Calculated properties

V4W3Cr(110) surface in P4/mmm, film thickness 4.3 Å by DFT-PBEsol -> density of states within about 0.2 eV of the Fermi level 1.573 states/eV per atom
RuNiGaAl in Pmmm, Si substituting for Al, 1 in 8 by DFT-PBEsol -> substitution energy 0.4 eV
MnB in I41/amd by DFT (LDA) -> density of states within about 0.4 eV of the Fermi level 0.799 states/eV per atom, spin polarisation near the Fermi level 29.94 %, largest spin moment on one atom 1.570 μB
Fr2NaFeCl6 in Fm-3m, magnesium-for-iron substitution, 1 of 4 replaced by MS1 (remark: doubtful: it includes the strain energy of another functional's geometry) -> substitution energy -1.6 eV
VPd6Cu5(010) surface in Cmmm, film thickness 5.8 Å by optPBE-vdW -> density of states within about 0.2 eV of the Fermi level 0.631 states/eV per atom
TaTiSi in P4/mbm by AM05 -> volume 15 Å³ per atom
Mn2CoZn in F-43m by MACE-MPA-0 (machine-learned potential) -> longitudinal speed of sound in a polycrystal 5.019 km/s, transverse speed of sound in a polycrystal 2.512 km/s, elastic Debye temperature 365.2 K
MgTi in P4/nmm by DFT (LDA) -> calculated band gap 0.0 eV
Hf2PtNiSi2(11-20) surface in R3m, film thickness 8.3 Å by HSE12s (remark: doubtful: it includes the strain energy of another functional's geometry) -> surface energy 2.4 J/m²
SbSe2 in C2/m by rVV10 -> formation energy -0.2 eV per atom
Ta2NiAl3(10-10) surface in P63/mmc, film thickness 13.2 Å by DFT-r2SCAN -> work function 4.2 eV
Sr2Ag5Al3 in C222 by DFT-PBEsol -> density of states within about 0.4 eV of the Fermi level 0.359 states/eV per atom
FePd2SeS in Ima2 by DFT-PBEsol -> formation energy -0.4 eV per atom
corundum-type Ti2O3 in R-3c, iron-for-titanium substitution, 1 of 16 replaced by DFT-r2SCAN -> lattice constant a 5.088 Å, lattice constant c 13.78 Å, mean distance from the doped site to its 6 nearest neighbours 2.091 Å, change in volume per atom -0.159 %
DyRh2Si2 in I4/mmm by DFT-PBEsol -> lattice constant a 4.019 Å, lattice constant c 9.913 Å [measured: a = 4.022, c = 9.9 Å]
In7AsSb6 in I-4m2, mercury-for-indium substitution (site 2 of 4), 1 of 14 replaced by SOGGA11 (remark: doubtful: it includes the strain energy of another functional's geometry) -> substitution energy 0.7 eV
ordered ZnSn0.5Ge0.5N2 in Pmn21, sulfur-for-nitrogen substitution (site 1 of 3), 1 of 16 replaced by DFT-PBEsol -> calculated widest gap near the Fermi level 0.479 eV, calculated gap between filled and empty levels 0.000 eV
Rh3In4(10-11) surface in R-3m, film thickness 11.5 Å by optB88-vdW -> density of states within about 0.2 eV of the Fermi level 0.634 states/eV per atom
Sm2S3 in Pnma by DFT-PBEsol -> lattice constant a 7.301 Å, lattice constant b 3.971 Å, lattice constant c 15.00 Å, density 6.061 g/cm³, mean distance to the nearest neighbour 2.765 Å, shortest distance between two atoms 2.757 Å [measured: density 5.87 g/cm³ (type A)]
Zn5SeTe4 in I-4 by PET-OMat-S+D3(BJ) (machine-learned potential) -> formation energy -0.4 eV per atom
MnSnS3 in P21/m by DFT-HSE06 -> largest spin moment on one atom 4.353 μB
Pd3AuTe8 in C2/m, neutral vacant palladium site (site 2 of 2), pure-element reservoirs, 36-atom supercell by mBEEF (remark: doubtful: it includes the strain energy of another functional's geometry) -> formation energy 1.7 eV
ordered W0.625Mo0.375 in P4/mmm by DFT-r2SCAN -> lattice constant a 3.162 Å, lattice constant c 12.65 Å, density 15.85 g/cm³, mean distance to the nearest neighbour 2.737 Å, shortest distance between two atoms 2.736 Å
PdAu5In2 in Pbam by DFT-r2SCAN -> formation energy -0.2 eV per atom